Computed values

HSE06 predicts that Al2As5Ga2In in Imm2, orthorhombic has a calculated min. direct gap of 1.528 eV.

As measured, ZnTe (P63mc) has a band gap of 2.3 eV (nanostructure, micro-photoluminescence of single nanowires at room temperature). DD-RSH-CAM gives wurtzite zinc telluride (+2.25% shear strain between [0001] and [1-100]) a calculated min. direct gap of 2.457 eV.

DD-RSH-CAM gives CdMg2Te4Zn in Cm, monoclinic (+1.5% uniaxial strain along [010]) a calculated min. direct gap of 2.695 eV.

HSE06 gives Cu2GeMgTe4 in I-4, tetragonal a calculated min. direct gap of 0.967 eV and a reciprocal of the direction-averaged inverse hole effective mass of 0.223 m₀.

HSE06+D3(BJ) predicts that Br6K2Th in P-31m, trigonal (-2% uniaxial strain along [11-20]) has a calculated min. direct gap of 5.623 eV, an E_strain of 0.532 meV per atom and a uniaxial stress σ (positive in tension) of -0.220 GPa.

LDA gives CdMgS2 in I-42d, tetragonal a calculated min. direct gap of 2.081 eV.

LDA predicts that ZnCd2S2Se in P1 has a calculated min. direct gap of 0.434 eV.

revPBE0 predicts that Ca3MgO4 in Pmmm, orthorhombic has a calculated min. direct gap of 6.492 eV.

AM05 predicts that BiRb2Te4Y in P2/m, monoclinic has a calculated min. direct gap of 1.616 eV.

r2SCAN+rVV10 gives HgSeTe2Zn2 in Cm, monoclinic a calculated min. direct gap of 0.622 eV.

SCAN gives BiCdSbTe in R3m, rhombohedral (remark: doubtful: the gap is so narrow that the bands may be crossed or inverted) a calculated min. direct gap of 0.511 eV.

optB86b-vdW gives CuBO2 in C2/m a calculated min. direct gap of 2.100 eV.

AM05 gives In5GaP6 in P-4m2 a calculated min. direct gap of 0.659 eV.

GLLB-SC predicts that BaMg2Sb2 in P-3m1, trigonal has a calculated min. direct gap of 2.578 eV.

PBEsol gives In2Al4P3As3 in P3m1 a calculated min. direct gap of 1.445 eV.

M06 predicts that AlGaIn2P4 in Cm, monoclinic (-1.2% biaxial strain in the (100) plane) has a calculated min. direct gap of 2.303 eV.

LAK predicts that Pb5Ge2S5Se2 in R3m (on the lattice of Pb5Sn2S5Se2) has a calculated min. direct gap of 1.082 eV.

PBEsol+D3 predicts that Ba3O4Sr in Cmmm, orthorhombic has a calculated min. direct gap of 1.874 eV.

As measured, unstrained ZnS (zincblende, F-43m) has a band gap of 3.66 eV (300 K). r2SCAN+D3(BJ) gives 15R-ZnS in R3m (+3.6% uniaxial strain along [11-20]) a calculated min. direct gap of 2.624 eV.

HSE06 predicts that MgZnTe2 in P-4m2 (+2.4% uniaxial strain along [001]) has a calculated min. direct gap of 2.446 eV.

DD-PBE0 gives BeS2Se2Zn3 in Cmm2, orthorhombic (+1% biaxial strain in the (001) plane) a calculated min. direct gap of 3.357 eV.

HSE06+D3 predicts that SSeSi in C2/m, monoclinic (at 4 GPa) has a calculated min. direct gap of 3.466 eV.

r2SCAN gives Ba4HIN2 in R-3m, rhombohedral (on the lattice of Ba4N2HBr) a calculated min. direct gap of 1.306 eV.

DD-r2SCANH gives H6IrPbRb in P3m1, trigonal a calculated min. direct gap of 3.826 eV.